DFT results

DFT-PBEsol predicts that InP (indium monophosphide) (at 2 gigapascals) has a bulk modulus of 76 GPa. In the lab, InP (F-43m) at ambient pressure shows a bulk modulus of 71.1 GPa.
AM05 gives YGa2 (space group P6/mmm) (ε_biax = +3.6% in the (0001) plane) a volume of 19.9 Å³/atom. Experimentally, unstrained YGa2 (P6/mmm) has a volume of 21.10 Å³/atom (diffraction).
DFT-PBEsol predicts that rock salt strontium monoxide (space group Fm-3m) (remark: without LO-TO splitting) has a highest zone-center phonon frequency of 206 cm-1. As measured, it has a highest zone-centre phonon of 224.2 cm⁻¹ (TO mode).
r2SCAN+D3(BJ) predicts that KNaTe (space group P4/nmm) has a volume of 33.9 Å³/atom. Experiment gives KNaTe (Pnma) a volume of 33.78 Å³/atom (diffraction).
DFT-PBE predicts that L12 ScGa3 (space group Pm-3m) (-2.25% biaxial strain in the (111) plane) has a density of states within about 0.2 eV of the Fermi level of 0.434 states/eV per atom, an energy relative to the unstrained cell of 8.463 meV/atom and a mean in-plane stress, positive in tension of -3.375 GPa.
revPBE+D3(BJ) gives hexagonal close-packed elemental lithium (uniaxial strain ε = +1.5% along [0001]) a resistivity times mean free path, ρλ (in the basal plane) of 8.501 10⁻¹⁶ Ω m² and a resistivity times mean free path, ρλ (along c) of 9.582 10⁻¹⁶ Ω m².
mBJ predicts that MgHgSe2 (space group P3m1) has a mean electron effective mass of 0.14 m_e.
PET-OMAD-S (machine-learned potential) predicts that LaSc3As4 (space group Pm-3m) has a volume of 22.5 Å³/atom.
DFT-PBEsol predicts that AlN (aluminium nitride) (remark: without LO-TO splitting) has a highest zone-center phonon frequency of 715 cm-1. As measured, AlN (F-43m) has a highest zone-centre phonon of 646 cm⁻¹ (film, infrared spectroscopic ellipsometry).
DFT (LDA) gives cubic cadmium difluoride ((001) biaxial strain, ε_∥ = +2.4%, ε_⊥ = 0) a mean electron effective mass of 0.36 m_e. Experimentally, unstrained CdF2 (Fm-3m) has an electron mass of 0.4 m_e.
DFT-PBEsol predicts that YScTa2O8 (space group P2) has a density of 7.148 g/cm³, a mean distance to the nearest neighbour of 1.965 Å, a lattice constant a of 4.961 Å, a lattice constant b of 5.652 Å, a lattice constant c of 5.178 Å and a β of the conventional cell of 93.41 °.
DFT-PBEsol gives SnCdZnTe3 (space group P3m1) a mean electron effective mass of 0.42 m_e.
DFT-PBEsol predicts that delafossite copper(I) gallium oxide (space group R-3m) (uniaxial strain ε = +2.4% along [0001]) has a mean electron effective mass of 0.44 m_e.
DFT-PBEsol gives InBN2 (space group P-4m2) a transverse speed of sound in a polycrystal of 4.210 km/s and an elastic Debye temperature of 650.0 K.
WC gives ScC2 (space group P6/mmm) a computed band gap of 0.00 eV.
DFT-PBEsol predicts that YGaN2 (space group P3m1) (ε_biax = -2.25% in the (11-20) plane) has a strain normal to the (11-20) plane of 2.717 %.